compound	symmetry	system	functional	remark	result	measured
AgSn2Te3	Immm	+3% uniaxial strain along [010], other dimensions held	HSE06	without LO-TO splitting	highest-frequency Γ mode without LO–TO splitting 116 cm⁻¹	-
ZrNiSi2	P4mm, #99	-	PBEsol	-	E_form -0.60 eV atom⁻¹	-
MgLa2YN	P4/mmm	on the lattice of MgLa2InN	PBEsol	without LO-TO splitting	highest-frequency Γ mode without LO–TO splitting 366 cm⁻¹	-
Au3Ni2In	P-6m2	-	PBEsol	-	N(E) within ~0.2 eV of E_F 0.618 states/eV per atom	-
rhombohedral barium metatitanate	-	external pressure of 5 GPa	vdW-DF2	-	average volume per atom 13.5 Å³ per atom	BaTiO3 (R3m) at ambient pressure: volume 12.84 Å³/atom (diffraction)
ordered In0.5Al1.5NAs	Cm, #8	-	MACE-MPA-0 (machine-learned potential)	-	bulk modulus B_0 84 GPa	-
Na2Rh	Fm-3m, #225	external pressure of 3 GPa	r2SCAN	-	lowest zone-center optical phonon frequency (negative if imaginary) 177.4 cm⁻¹	-
ordered ZnSe0.6Te0.4	R3m, #160	-	HSE06	-	m_e* 0.13 mₑ	-
Ga4SnSb2Te	I-42m	at 2 GPa	MS0	-	average volume per atom 28.1 Å³ per atom	-
ordered Cd0.5Zn0.5Se0.75Te0.25	C2, #5	-	PBEsol	-	cell parameter a 13.19 Å; length of lattice vector b 5.979 Å; lattice constant c 5.987 Å; theoretical density 5.659 g/cm^3; mean NN distance 2.515 Å; lattice parameter β (conventional cell) 116.5 deg	-
V2Ag3	I4/mmm, #139	-	PBEsol	-	calculated band gap 0.00 eV	-
CaAg3B	P-6m2, #187	-	MACE-MPA-0 (machine-learned potential)	-	lowest zone-center optical phonon frequency (negative if imaginary) 40.90 cm⁻¹	-
RbSnSb	R3m	-	r2SCAN	-	E_form -0.43 eV atom⁻¹	-
Si3C	P63mc, #186	-	rev-vdW-DF2	-	average volume per atom 14.9 Å³ per atom	-
RbKNa2MgZn3P4	Cm	-	r2SCAN	doubtful	low-frequency dielectric constant 14.1	-
ordered Mg0.2Zn0.8S0.8Se0.2	R3m, #160	-	PBEsol	-	calculated band gap 1.67 eV	-
Ga2Al4N3As3	Cm, #8	-0.8% strain applied along the [100] axis	HSE06	-	average volume per atom 16.0 Å³ per atom	-
TiCuZn	P63/mmc	-	MACE-MPA-0 (machine-learned potential)	-	E_form -0.15 eV atom⁻¹	-
CrNiSe2	P-31m	-	r2SCAN	not the ground state; doubtful	E_form -0.49 eV atom⁻¹	-
Y2PtAu	Amm2, #38	in the unit cell of Y2PtCu	PBEsol	-	λ 0.284; electron MFP at 300 K 9.463 nm	-
Ca4Pt2FeNiN2	I4/mmm	+1.6% biaxial strain in the (001) plane	MACE-MPA-0 (machine-learned potential)	without LO-TO splitting	highest-frequency Γ mode without LO–TO splitting 785 cm⁻¹	-
TiNi5	Cmmm	-3% uniaxial strain along [001], other dimensions held	MEAM (force field)	without LO-TO splitting	highest-frequency Γ mode without LO–TO splitting 363 cm⁻¹	-
BaSrCdF6	Imm2, #44	-	GAM	-	direction-averaged optical dielectric constant 2.392; directionally averaged long-wavelength refractive index 1.547	-
NbRuN2	Pmc21, #26	-	PBEsol	without LO-TO splitting	highest-frequency Γ mode without LO–TO splitting 819 cm⁻¹	-